Calculated properties

rev-vdW-DF2 + harmonic transition-state theory gives S migration toward the interior of NiSi at its Ni/Si-terminated (111) facet (axes b < a < c, 1.3 S atoms/nm², from its most stable site on the surface to that up to 2.15 Å deep) (remark: not checked against measurements; rough, as the saddle is mainly a motion of other atoms; the saddle leads to a state with a displaced host atom) a log₁₀(k/s⁻¹) at 200 °C of -33.1, a log₁₀(k/s⁻¹) at 300 °C of -25.1 and a log₁₀(k/s⁻¹) at 400 °C of -19.5.
r²SCAN+rVV10 gives BuPO3H2 adsorbed on bare TiN(100) (coverage 0.56 per nm², intact) (remark: this method missed its lab check; at best metastable, as a reacted form is lower in r2SCAN+rVV10) an adsorbate binding energy E_b (more negative = stronger binding) of -1.79 eV.
PBEsol ΔSCF on HSE06 geometries predicts that an O atom (bonded to 1 C at 1.39 Å and 1 Si at 1.64 Å with an angle of 104°; bonded to the added C; 2.0 Å into the amorphous SiO2 from the interface at the C face (000-1) of 4H-SiC) at interstitial C (charge -1; spin moment 1 μB; 1.8 Å into the amorphous SiO2 from the interface at the C face (000-1) of 4H-SiC) in a stack of SiO2 on the polar planes of SiC (4H polytype) (remark: atoms' shifts narrowly missed their lab check; one small model of the interface) has an O 1s binding-energy shift excluding final-state screening, vs. the same atom with no defect of -0.30 eV and a final-state component of the O 1s CLS vs. the same atom in the defect-free cell of -0.30 eV.
ωB97M-V/SMD//B3LYP-D4 with 12 explicit outer waters predicts that the reaction [SiF3(OH)2]⁻ + H2O ⇌ [SiF3(OH)3]²⁻ + H⁺ in aqueous solution (remark: this method missed its lab check; the method's mean absolute error on like measurements is 1.6 log units) has an acidity constant pK_a at 25 °C of 11.7 and a standard Gibbs free energy of reaction at 25 °C of 67.0 kJ/mol.
RPBE predicts that CsCl-type InPd has an a of 3.340 Å. Experimentally, it has a = 3.243 Å.
DFT-HSE06 predicts that a vacancy of Ge next to a vacancy of Si in zinc-blende SiGe (F-43m) (an ordered alloy, charge +1, spin 1/2, about Cs symmetry, nucleus: Ge with 4 Si at 2.38 to 2.44 Å, 5.97 Å from the atom with the most spin, mean of 2 alike) (remark: the isotropic part lacks core polarization) has a smallest-magnitude principal value of the ⁷³Ge hyperfine tensor of -8.55 MHz, an intermediate-magnitude principal value of the ⁷³Ge hyperfine tensor of -8.63 MHz and a largest-magnitude principal value of the ⁷³Ge hyperfine tensor of -12.4 MHz.
r²SCAN+rVV10 gives the band of the bend of CH bonded to two C and Hf (mixed with the C-C stretch of CH bonded to two C and Hf; the 3rd highest in wavenumber of 5 such; 2 modes per cell) at the reacting site before the step O-H* + O-Hf(C5H5)(NMe2)2* → (O)2Hf(C5H5)(NMe2)* + HNMe2 (earlier: HfCp(NMe2)3 binds at O-H and loses NMe2 as HNMe2) on amorphous SiO2 slab bearing 4.1 OH per square nanometer of surface (1.5 nm² cell) (remark: not checked against measurements; one small patch, and a learned potential made the glass) an IR band intensity per simulation cell (electric field along the surface normal) of 8.1 km/mol.
ωB97M-V//ωB97X-D3(BJ) gives the gas-phase dissociative electron attachment e⁻ + Sb(vinyl) → Sb⁻ + C2H3 (remark: not checked against measurements) a reaction threshold energy from thermochemistry at 0 K of 1.44 eV.